- NiSi2 in Fm-3m, -1% uniaxial strain along [111]: GGA-PBE unit-cell edge length a 5.436 Å, crystal density 4.751 g/cm^3, average nearest-neighbor distance ⟨d_NN⟩ 2.343 Å, shortest Si–neighbor distance in the first coordination shell 2.343 Å, distance from Si to its farthest first-shell neighbor 2.357 Å, average strain perpendicular to the loading direction 0.295 % [observed: unstrained NiSi2 (Fm-3m): density 4.83 g/cm³; unstrained NiSi2 (fluorite, Fm-3m): a = 5.395 Å]
- SnGeSSe3 in Pm, +1.6% biaxial strain in the (001) plane: PBE+D3(BJ) unit-cell edge length a 6.459 Å, b-axis lattice constant 3.743 Å, unit cell dimension c 11.53 Å, crystal density 5.485 g/cm^3, average nearest-neighbor distance ⟨d_NN⟩ 2.601 Å, shortest Ge–neighbor distance in the first coordination shell 2.493 Å
- GeSnO4 in P21/c, -0.8% biaxial strain in the (001) plane: GGA-PBE unit-cell edge length a 5.494 Å, b-axis lattice constant 4.654 Å, unit cell dimension c 5.570 Å, crystal density 6.428 g/cm^3, average nearest-neighbor distance ⟨d_NN⟩ 1.934 Å, shortest Sn–neighbor distance in the first coordination shell 2.056 Å
- NaNbO3 in R3m, +0.8% uniaxial strain parallel to [0001]: GGA-PBEsol unit-cell edge length a 5.555 Å, unit cell dimension c 6.939 Å, crystal density 4.403 g/cm^3, average nearest-neighbor distance ⟨d_NN⟩ 2.002 Å, shortest Na–neighbor distance in the first coordination shell 2.520 Å, distance from Na to its farthest first-shell neighbor 2.520 Å [observed: unstrained NaNbO3 (orthorhombic, Pbcm): density 4.55 g/cm³]
- diamond-cubic Ge in Fd-3m, 1.5 GPa: LDA unit-cell edge length a 5.581 Å, average nearest-neighbor distance ⟨d_NN⟩ 2.417 Å, Ge-site bond length averaged over the 4 nearest neighbours 2.417 Å [observed: Ge (diamond, Fd-3m) at ambient pressure: a = 5.658 Å (table headed low temperature)]
- ordered PbS0.5Se0.5 in R-3m, 0.5 GPa: GGA-PBEsol unit-cell edge length a 4.229 Å, unit cell dimension c 20.71 Å, crystal density 8.159 g/cm^3, average nearest-neighbor distance ⟨d_NN⟩ 2.971 Å, shortest Se–neighbor distance in the first coordination shell 3.030 Å, distance from Se to its farthest first-shell neighbor 3.030 Å
- Ir3O8 in Cmmm: GGA-PBE unit-cell edge length a 6.259 Å, b-axis lattice constant 10.93 Å, unit cell dimension c 3.711 Å, crystal density 9.215 g/cm^3, average nearest-neighbor distance ⟨d_NN⟩ 1.909 Å
- Ta2NbMoP4 in P3m1: r²SCAN unit-cell edge length a 3.303 Å, unit cell dimension c 13.11 Å, crystal density 9.041 g/cm^3, average nearest-neighbor distance ⟨d_NN⟩ 2.507 Å, shortest Mo–neighbor distance in the first coordination shell 2.470 Å, distance from Mo to its farthest first-shell neighbor 2.471 Å
- M'-YTaO4 in P2/c, ε_biax = +3% in the (100) plane: GGA-PBEsol unit-cell edge length a 5.004 Å, b-axis lattice constant 5.584 Å, unit cell dimension c 5.445 Å, crystal density 7.340 g/cm^3, average nearest-neighbor distance ⟨d_NN⟩ 1.987 Å, shortest O–neighbor distance in the first coordination shell 1.879 Å [observed: YTaO4 (M' monoclinic, P2/c): density 7.55 g/cm³ (lightly doped phosphor); YTaO4 (P2/c): a = 5.109, c = 5.296 Å (powder, synchrotron X-ray diffraction, on the paper's own axes)]
- BaEuNi4P4 in C2/m, ε_biax = +1.2% in the (100) plane: GGA-PBEsol unit-cell edge length a 11.48 Å, b-axis lattice constant 3.909 Å, unit cell dimension c 7.839 Å, crystal density 6.501 g/cm^3, average nearest-neighbor distance ⟨d_NN⟩ 2.406 Å, shortest P–neighbor distance in the first coordination shell 2.195 Å
- Cd5In3 in P3m1: GGA-PBEsol unit-cell edge length a 3.146 Å, unit cell dimension c 21.10 Å, crystal density 8.326 g/cm^3, average nearest-neighbor distance ⟨d_NN⟩ 3.097 Å
- W3MoO12 in P4: GGA-PBEsol unit-cell edge length a 5.224 Å, unit cell dimension c 7.922 Å, crystal density 6.448 g/cm^3, average nearest-neighbor distance ⟨d_NN⟩ 1.818 Å, shortest Mo–neighbor distance in the first coordination shell 1.726 Å, distance from Mo to its farthest first-shell neighbor 1.892 Å
- Cs2LiInI6 in P4/mmm, 2 GPa: GGA-PBEsol unit-cell edge length a 5.730 Å, unit cell dimension c 11.28 Å, crystal density 5.150 g/cm^3, average nearest-neighbor distance ⟨d_NN⟩ 3.033 Å, shortest Li–neighbor distance in the first coordination shell 2.862 Å, distance from Li to its farthest first-shell neighbor 2.865 Å
- Au4In3Sn in Pmm2, -3% biaxial strain in the (010) plane: GGA-PBE unit-cell edge length a 3.721 Å, b-axis lattice constant 4.537 Å, unit cell dimension c 10.33 Å, crystal density 11.91 g/cm^3, average nearest-neighbor distance ⟨d_NN⟩ 2.780 Å, shortest Sn–neighbor distance in the first coordination shell 2.798 Å
- Pt3Ge2 in Cmcm, +2.4% uniaxial strain along [010]: GGA-PBEsol unit-cell edge length a 3.421 Å, b-axis lattice constant 12.46 Å, unit cell dimension c 7.537 Å, crystal density 15.10 g/cm^3, average nearest-neighbor distance ⟨d_NN⟩ 2.554 Å, shortest Pt–neighbor distance in the first coordination shell 2.538 Å
- ordered Sc0.8Ga0.2N in R-3m: GGA-PBE unit-cell edge length a 3.171 Å, unit cell dimension c 38.36 Å, crystal density 4.766 g/cm^3, average nearest-neighbor distance ⟨d_NN⟩ 2.227 Å